DFT results

At the DFT-PBEsol level, Sc3Ni2Zn (P4/mmm) (+2.4% biaxial strain in the (100) plane, other dimensions held) (remark: without LO-TO splitting) shows a highest phonon wavenumber at q = 0 (without LO–TO splitting) of 254 cm-1.
At the r2SCAN+rVV10 level, Zr2TiS2Se4 (P3m1) (remark: without LO-TO splitting) shows a highest phonon wavenumber at q = 0 (without LO–TO splitting) of 332 cm-1.
According to PET-OMat-S (machine-learned potential), RuMn (R-3m) (remark: not the ground state; without LO-TO splitting) has a highest phonon wavenumber at q = 0 (without LO–TO splitting) of 246 cm-1.
According to DFT-r2SCAN, stannite Cu2ZnSiTe4 (I-42m) (at 3 GPa) (remark: without LO-TO splitting) has a highest phonon wavenumber at q = 0 (without LO–TO splitting) of 366 cm-1.
According to rVV10, GaSnSe3 (P-31m) (+1.5% biaxial strain in the (0001) plane, other dimensions held) (remark: without LO-TO splitting) has a highest phonon wavenumber at q = 0 (without LO–TO splitting) of 208 cm-1.
According to DFT-r2SCAN, InBNP (R3m) (at 15 GPa) (remark: without LO-TO splitting) has a highest phonon wavenumber at q = 0 (without LO–TO splitting) of 1021 cm-1.
At the PET-OMAD-S (machine-learned potential) level, ZrTaN2 (P-3m1) (remark: without LO-TO splitting) shows a highest phonon wavenumber at q = 0 (without LO–TO splitting) of 716 cm-1.
At the DFT-HSE06 level, Sr2PdAg (P4/mmm) (remark: without LO-TO splitting) shows a highest phonon wavenumber at q = 0 (without LO–TO splitting) of 137 cm-1.
According to DFT-PBEsol, PdCo8 (I4/mmm) (+1% biaxial strain in the (001) plane) (remark: without LO-TO splitting) has a highest phonon wavenumber at q = 0 (without LO–TO splitting) of 280 cm-1.
At the DFT (LDA) level, S (P3_221) (+1.5% uniaxial strain along [0001]) (remark: doubtful: it relaxed to a cell whose proportions differ from the given one's by over 8%; without LO-TO splitting) shows a highest phonon wavenumber at q = 0 (without LO–TO splitting) of 489 cm-1. In the lab, unstrained S (orthorhombic S8, Fddd) shows a highest zone-centre phonon of 470 cm⁻¹ (powder, Raman).
At the DFT-PBEsol level, Cs2K2Mg4SbP3 (I4mm) (on the lattice of Cs2K2Mg4SbAs3) (remark: without LO-TO splitting) shows a highest phonon wavenumber at q = 0 (without LO–TO splitting) of 321 cm-1.
At the DFT-HSE06 level, Nb4CuGa (I422) (remark: without LO-TO splitting) shows a highest phonon wavenumber at q = 0 (without LO–TO splitting) of 288 cm-1.
At the DFT (LDA) level, Ti2Se (P6_3/mmc) (remark: without LO-TO splitting) shows a highest phonon wavenumber at q = 0 (without LO–TO splitting) of 342 cm-1.
According to DFT-r2SCAN, Nb5Ir (Cmmm) (remark: without LO-TO splitting) has a highest phonon wavenumber at q = 0 (without LO–TO splitting) of 245 cm-1.
According to DFT-PBEsol, Co5Al4Ge (P4/mmm) (+1% uniaxial strain along [001]) (remark: without LO-TO splitting) has a highest phonon wavenumber at q = 0 (without LO–TO splitting) of 402 cm-1.
At the DFT-PBEsol level, PtZnF4 (I-4) (on the lattice of PdZnF4) (remark: without LO-TO splitting) shows a highest phonon wavenumber at q = 0 (without LO–TO splitting) of 578 cm-1.
At the r2SCAN+D3(BJ) level, RhInBr6 (C2) (remark: without LO-TO splitting) shows a highest phonon wavenumber at q = 0 (without LO–TO splitting) of 257 cm-1.
At the PET-OMat-S (machine-learned potential) level, LiMgGaO3 (Imm2) (remark: without LO-TO splitting) shows a highest phonon wavenumber at q = 0 (without LO–TO splitting) of 558 cm-1.
According to MACE-MPA-0 (machine-learned potential), Hf2Au3 (P4/nmm) (remark: without LO-TO splitting) has a highest phonon wavenumber at q = 0 (without LO–TO splitting) of 149 cm-1.
According to DFT-r2SCAN, Ga3InN4 (R3m) (remark: without LO-TO splitting) has a highest phonon wavenumber at q = 0 (without LO–TO splitting) of 729 cm-1.
At the DFT-PBEsol level, WC-type RuB (+3.6% biaxial strain in the (11-20) plane) (remark: without LO-TO splitting) shows a highest phonon wavenumber at q = 0 (without LO–TO splitting) of 502 cm-1.
At the DFT-PBEsol level, Cd3ZnSe4 (Amm2) (+1.2% shear strain between [010] and [100]) (remark: without LO-TO splitting) shows a highest phonon wavenumber at q = 0 (without LO–TO splitting) of 195 cm-1.
According to DFT-r2SCAN, Al4N2PAs (I-42m) (remark: without LO-TO splitting) has a highest phonon wavenumber at q = 0 (without LO–TO splitting) of 544 cm-1.
At the DFT-HSE06 level, Cd3ZnSeTe3 (R3m) (-0.75% biaxial strain in the (10-10) plane) (remark: without LO-TO splitting) shows a highest phonon wavenumber at q = 0 (without LO–TO splitting) of 214 cm-1.
According to DFT-PBEsol, Mg3ZnSeTe3 (Cm) (+1.5% biaxial strain in the (100) plane, other dimensions held) (remark: without LO-TO splitting) has a highest phonon wavenumber at q = 0 (without LO–TO splitting) of 277 cm-1.
According to DFT-PBEsol, FrAgCu2Se2 (C2/m) (-2% biaxial strain in the (010) plane) (remark: without LO-TO splitting) has a highest phonon wavenumber at q = 0 (without LO–TO splitting) of 332 cm-1.
At the DFT-PBEsol level, BAs (R-3m) (remark: without LO-TO splitting) shows a highest phonon wavenumber at q = 0 (without LO–TO splitting) of 856 cm-1. In experiments on BAs (zinc blende, F-43m), the highest zone-centre phonon is 697.7 cm⁻¹ (single crystal, Raman spectroscopy).
According to DFT-r2SCAN, SrMg2TeO6 (R-3) (at 2.5 GPa) (remark: without LO-TO splitting) has a highest phonon wavenumber at q = 0 (without LO–TO splitting) of 765 cm-1.
At the DFT-PBEsol level, HfZr3Cu2 (P4mm) (on the lattice of HfZr3Au2) (remark: without LO-TO splitting) shows a highest phonon wavenumber at q = 0 (without LO–TO splitting) of 179 cm-1.
According to DFT-PBEsol, CuPt-type InAlP2 (at 3 GPa) (remark: without LO-TO splitting) has a highest phonon wavenumber at q = 0 (without LO–TO splitting) of 437 cm-1.
At the MEAM (force field) level, TiPd2 (I4/mmm) (-3% uniaxial strain along [001], other dimensions held) (remark: without LO-TO splitting) shows a highest phonon wavenumber at q = 0 (without LO–TO splitting) of 297 cm-1.
At the DFT-PBEsol level, InTaO4 (I4_1/a) (on the lattice of BiTaO4) (remark: without LO-TO splitting) shows a highest phonon wavenumber at q = 0 (without LO–TO splitting) of 725 cm-1. Measurements on unstrained InTaO4 (P2/c) find a highest zone-centre phonon of 829 cm⁻¹ (powder, Raman scattering).